Calculated properties

1. InGa4Sb2As3 (space group R3m): DFT-PBEsol formation energy per atom -0.16 eV per atom
2. Au2HgSe4Si (space group I-42m): DFT-HSE06 formation energy per atom -0.20 eV per atom
3. EuIIn2O4 (space group P4/mmm): DFT-PBEsol (remark: without LO-TO splitting) top zone-centre optical mode 536 1/cm
4. 3R-S2W (space group R3m), sheared by +1.5% between the [1-100] and [11-20] axes: PET-OMAD-S+D3(BJ) (machine-learned potential) frequency of the lowest Γ-point optical mode (negative values denote imaginary frequencies) 288.7 1/cm, isotropic average of the lattice thermal conductivity tensor at 300 K 122.9 W/(m·K), lattice thermal conductivity perpendicular to the c axis at 300 K 181.1 W/(m·K), lattice contribution to the c-axis thermal conductivity at 300 K 6.593 W/(m·K), directionally averaged lattice thermal conductivity at 300 K without isotope scattering 159.0 W/(m·K); vs observed: unstrained S2W (P63/mmc): thermal conductivity = 53 W/(m K) (bilayer), thermal conductivity = 124 W/(m K) (in the basal plane, 295 K), thermal conductivity = 2.9 W/(m K) (along c, 295 K, frequency-domain thermoreflectance)
5. K2MoCl4Br2 (space group I4/mmm): PET-OMat-S (machine-learned potential) formation energy per atom -1.47 eV per atom
6. N4Ti4Zr (space group I4/m), (001) in-plane biaxial strain of -4.5%: MACE-MPA-0 (machine-learned potential) frequency of the lowest Γ-point optical mode (negative values denote imaginary frequencies) 171.2 1/cm
7. Ge4SiSn3 (space group Pmm2): DFT-PBEsol frequency of the lowest Γ-point optical mode (negative values denote imaginary frequencies) 37.49 1/cm
8. dhcp Au: DFT-HSE06 frequency of the lowest Γ-point optical mode (negative values denote imaginary frequencies) 30.21 1/cm
9. Au2Ti (space group P4/nmm): PET-MAD-S 1.6 (machine-learned potential) frequency of the lowest Γ-point optical mode (negative values denote imaginary frequencies) 69.21 1/cm
10. full-Heusler AuBa2Sb, ε_biax = +4.5% in the (001) plane, all other strains zero: DFT-PBEsol theoretical lowest direct bandgap 0.890 eV
11. Ag5Ba2BiS4Se2 (space group C2/m): PET-MAD-S 1.6+D3(BJ) (machine-learned potential) V/N 24.0 Å^3/atom
12. BrCClP2Sr2 (space group Cm): DFT-r2SCAN directionally averaged hole effective mass (harmonic mean) 0.770 m_0